{"compound": "B20 ruthenium monosilicide", "system": "+0.8% uniaxial strain along [110]", "method": "N12-SX", "calculated band gap [eV]": 0.85, "expt.": "unstrained RuSi (P213): band gap = 0.31 eV (activated resistivity)"}
{"compound": "In2GaAl2Sb5", "space_group": "I-4m2", "method": "PET-OMAD-S (machine-learned potential)", "volume [Å³ per atom]": 31.1}
{"compound": "ordered GaTe₀.₅Se₀.₅", "space_group": "Ima2", "system": "+1.5% biaxial strain in the (001) plane", "method": "HSE06", "longest distance from Se to its first shell of neighbours [Å]": 2.441, "strain normal to the (001) plane [%]": -1.405}
{"compound": "CsRbCa2Sb2", "space_group": "P4mm", "method": "HSE06", "mean electron mass [electron masses]": 0.23}
{"compound": "B8 aluminium arsenide", "system": "+2% biaxial strain in the (0001) plane", "method": "LDA", "density of states within about 0.2 eV of the Fermi level [states/eV per atom]": 0.179, "mean Fermi velocity [10⁵ m/s]": 7.334, "energy relative to the unstrained cell [meV/atom]": 5.776, "mean in-plane stress, positive in tension [GPa]": 2.953}
{"compound": "AsC₂Hf₄S", "space_group": "P-6m2", "system": "-1% uniaxial strain along [0001]", "method": "PBEsol", "volume [Å³ per atom]": 14.9}
{"compound": "C10H12N4O5Te", "space_group": "P1", "method": "r2SCAN+D3(BJ)", "remark": "doubtful", "hole mass (harmonic mean over directions) [m_e]": 4.253}
{"compound": "Ca4SSe3", "space_group": "R-3m", "method": "PBEsol", "elastic constant C33 [GPa]": 92.28, "elastic constant C44 [GPa]": 43.88, "Poisson's ratio (Hill average)": 0.227, "longitudinal speed of sound in a polycrystal [km/s]": 5.320, "transverse speed of sound in a polycrystal [km/s]": 3.163, "elastic Debye temperature [K]": 358.5}
{"compound": "CoCu₂Sc", "space_group": "P4/mmm", "method": "vdW-DF2", "volume [Å³ per atom]": 14.5}
{"compound": "Pb₄Se₂SnTe₃", "space_group": "R3m", "system": "at 4 GPa", "method": "MACE-MPA-0 (machine-learned potential)", "volume [Å³ per atom]": 30.1}
{"compound": "Cu₈Mn₂Pt", "space_group": "C2/m", "method": "r²SCAN", "remark": "not the ground state", "density of states within about 0.4 eV of the Fermi level [states/eV per atom]": 0.375, "spin polarisation near the Fermi level [%]": -21.01, "largest spin moment on one atom [μB]": 3.926}
{"compound": "CMn₂", "space_group": "C2/m", "system": "spins 90° spiral", "method": "HSE06", "net moment [μB per atom]": 0.00}
{"compound": "Sc5Ru4In", "space_group": "P4/mmm", "method": "r2SCAN+SOC", "volume [Å³ per atom]": 17.5}
{"compound": "Ga₆Hf₁₀N", "space_group": "P-31m", "method": "PET-OMat-S (machine-learned potential)", "volume [Å³ per atom]": 18.4}
{"compound": "Cu₂F₁₂Mg", "space_group": "P-4m2", "system": "at 2 GPa", "method": "rev-vdW-DF2", "remark": "doubtful: the gap is so narrow that the bands may be inverted", "mean electron mass [electron masses]": 0.80}
{"compound": "Mn₂Ni₅Pt₃", "space_group": "P4/mmm", "method": "optPBE-vdW", "density of states within about 0.2 eV of the Fermi level [states/eV per atom]": 1.335, "spin polarisation near the Fermi level [%]": -7.67, "largest spin moment on one atom [μB]": 3.261}